Formula; Symmetry; Case; Theory; Volume per atom [Å³/atom]; measured
Si7Ge9; P3m1; +0.8% [0001] uniaxial strain; WC; 21.7; -
NiCeGe3; Fmm2; -; PBEsol; 17.7; -
RuHfI6; P-31m; under biaxial strain of +0.75% in the (0001) plane; HSE06+D3; 38.4; -
AlNiPdHf; P63mc; -; r2SCAN; 15.5; -
lead(II) metasilicate; Pm-3m; -; optPBE-vdW; 10.6; PbSiO3 (P2/c): volume = 14.93 Å³/atom (diffraction)
BiNiBaO6; P312; -; PBEsol; 15.1; -
aluminum(III) oxide; Pnnm; -; r2SCAN; 13.3; Al2O3 (R-3c): volume = 8.49 Å³/atom (diffraction)
CaGeSe2; R-3m; -; PBEsol; 23.7; -
rock-salt gallium monophosphide; Fm-3m; -; HSE06; 16.7; GaP (F-43m): volume = 20.24 Å³/atom (diffraction)
platinum ditelluride; Pnnm; -; HISS; 25.4; PtTe2 (P-3m1): volume = 24.43 Å³/atom (diffraction)
Cu8NbTaTi2; C2/m; under biaxial strain of +2% in the (010) plane; PBEsol; 13.4; -
Nb2Mo3; R-3m; at 4 GPa; PBEsol; 15.9; -